Calculated properties

We ran LC-ωPBE on gallium at the lead position (Ga_Pb) in lead zirconate (PbZrO3) (#74) (on 1 of 8 sublattice sites) (remark: doubtful: differences from other cells or methods may come from unequal k-meshes, smearings or other settings) and found that its largest local spin magnetic moment μ_spin is 0.192 Bohr magnetons.
We ran DFT (PBEsol) on the neutral oxygen interstitial (O_i) in NaTi2Cl6 (#162) (cell size N_atoms = 27) (remark: doubtful: two programs disagree under PBEsol) and found that its largest local spin magnetic moment μ_spin is 1.125 Bohr magnetons.
We ran HSE12s on an isolated sheet of titanium trichloride (TiCl3) (#15) (1-layer-thick film) and found that its largest local spin magnetic moment μ_spin is 0.887 Bohr magnetons.
We ran HSE06 hybrid DFT on pentavanadium octasulfide (V5S8) (#12) and found that its largest local spin magnetic moment μ_spin is 1.802 Bohr magnetons. As measured, V5S8 (C2/m) has an ordered moment of 1.5 μB (for V, neutron diffraction).
We ran optB88-vdW on wolframite nickel tungstate (remark: not the ground state) and found that its largest local spin magnetic moment μ_spin is 1.555 Bohr magnetons. Experiment gives it an ordered moment of 2.25 μB (for Ni, by neutron diffraction, on a single crystal).
When LiSrCrF6 (#149) is calculated with rev-vdW-DF2, the largest local spin magnetic moment μ_spin is 2.792 Bohr magnetons.
We ran BEEF-vdW on a sheet of NbMo2Se6 and found that its largest local spin magnetic moment μ_spin is 0.346 Bohr magnetons.
We ran PBE0 on BaCuCrTe3 (P21/m) and found that its largest local spin magnetic moment μ_spin is 3.458 Bohr magnetons.